{"formula": "SiGe", "sg": "P3m1, #156", "xc": "GFN1-xTB (tight binding)", "calculated band gap [eV]": 0.40, "lab value": "Si0.5Ge0.5 (alloy, amorphous): optical gap = 1.43 eV (film, hydrogenated a-Si,Ge:H, about 50 at.% Ge, magnetron sputtered, Tauc plot)"}
{"formula": "CsH2I", "sg": "Pmmn, #59", "case": "+2.4% biaxial strain in the (001) plane", "xc": "HISS", "calculated band gap [eV]": 5.80}
{"formula": "BaCu2In", "sg": "R-3m, #166", "xc": "HSE06", "calculated band gap [eV]": 0.00}
{"formula": "orthorhombic CsSnBr3", "sg": "Pnma", "xc": "PBEsol", "calculated band gap [eV]": 2.25}
{"formula": "V8Rh", "sg": "I4/mmm, #139", "xc": "HSEsol", "calculated band gap [eV]": 0.00}
{"formula": "rhombohedral LaAlO3", "sg": "R-3c, #167", "case": "+1.5% shear strain between [1-100] and [11-20]", "xc": "GW (G₀W₀@HSE06)", "calculated band gap [eV]": 5.42, "lab value": "unstrained LaAlO3 (R-3c): band gap = 5.6 eV (single crystal, optical measurement)"}
{"formula": "LiGaSe2", "sg": "P-4m2, #115", "xc": "HSE06", "calculated band gap [eV]": 2.36, "lab value": "LiGaSe2 (Pna21): band gap = 3.34 eV (single crystal, 298 K)"}
{"formula": "Rh10NiPt", "sg": "I4/mmm", "xc": "vdW-DF2", "calculated band gap [eV]": 0.00}
{"formula": "AgZnVSO3", "sg": "P1, #1", "xc": "TASK", "calculated band gap [eV]": 1.66}
{"formula": "Ca2HgO3", "sg": "R-3m", "xc": "r²SCAN0", "calculated band gap [eV]": 4.54}
{"formula": "KSbF6", "sg": "Fm-3m, #225", "xc": "DD-PBE0", "calculated band gap [eV]": 13.28}
{"formula": "WCuAl2", "sg": "I4/mmm, #139", "xc": "LDA", "calculated band gap [eV]": 0.00}
{"formula": "YGaCO", "sg": "R-3m, #166", "case": "-3% uniaxial strain along [1-100]", "xc": "HSE06", "calculated band gap [eV]": 1.33}
{"formula": "CuIn2", "sg": "R-3m", "xc": "HSE06", "calculated band gap [eV]": 0.00}
{"formula": "geikielite (MgTiO3)", "sg": "R-3, #148", "xc": "HSE06", "calculated band gap [eV]": 5.24, "lab value": "band gap = 3.7 eV (geikielite)"}
{"formula": "Cu2ZnHfS4", "sg": "I-42m, #121", "xc": "r²SCAN50", "calculated band gap [eV]": 5.23}
{"formula": "GeS2", "sg": "Pna2_1, #33", "xc": "MGGAC", "calculated band gap [eV]": 3.37, "lab value": "GeS2 (amorphous): optical gap = 3.07 eV (298 K, Tauc gap)"}
{"formula": "Mn2Co3Al", "sg": "Cmmm, #65", "xc": "rev-vdW-DF2", "calculated band gap [eV]": 0.00}
{"formula": "Cu2Ge3O8", "sg": "C2/m, #12", "xc": "revPBE0", "remark": "not the ground state; doubtful: the step to a band edge, which was taken from another method's bands, may not hold here", "calculated band gap [eV]": 4.22}
{"formula": "KNa2PO3S", "sg": "Cm, #8", "case": "-1% biaxial strain in the (001) plane", "xc": "DD-RSH-CAM", "calculated band gap [eV]": 7.53}
{"formula": "NiSiS3", "sg": "C2/m, #12", "case": "on the lattice of PdSiS3", "xc": "rev-vdW-DF2", "calculated band gap [eV]": 0.67}
{"formula": "wurtzite CdO", "sg": "P63mc", "case": "+4.5% biaxial strain in the (10-10) plane, other dimensions held", "xc": "r²SCAN+D4", "remark": "doubtful: the gap is so narrow that the bands may be crossed or inverted", "calculated band gap [eV]": 0.14, "lab value": "unstrained CdO (Fm-3m): optical gap = 2.3 eV (direct)"}
{"formula": "B2NP", "sg": "R3m, #160", "xc": "HSE06", "calculated band gap [eV]": 0.96}
{"formula": "CsLi2Sb", "sg": "Fm-3m, #225", "xc": "r2SCAN", "calculated band gap [eV]": 1.13}